α-AgGaO2 in R-3m by PBEsol -> cell volume per atom 11.9 A^3/atom; vs measured: AgGaO2 (Pna21): volume = 13.59 Å³/atom (293 K, diffraction)
Lu2O2S in No. 164 by TM -> cell volume per atom 15.4 A^3/atom
Ag3SF2 in No. 12 by r2SCAN -> cell volume per atom 15.9 A^3/atom
MgB in No. 166 by PET-OMat-S (machine-learned potential) -> cell volume per atom 12.6 A^3/atom
Ta3Rh5 in Cmmm by MACE-MPA-0 (machine-learned potential) -> cell volume per atom 15.5 A^3/atom
ZnO in P42/mnm by PET-MAD-S 1.6 (machine-learned potential) -> cell volume per atom 12.3 A^3/atom; vs measured: ZnO (P63mc): volume = 11.90 Å³/atom (293 K, diffraction)
hexagonal WSi2 in P6222, -0.8% uniaxial strain along [11-20] by r2SCAN -> cell volume per atom 13.3 A^3/atom; vs measured: unstrained WSi2 (I4/mmm): volume = 13.48 Å³/atom (diffraction)
MgHfAu2Si2 in P-6m2 by r²SCAN+D3(BJ)-ATM -> cell volume per atom 17.2 A^3/atom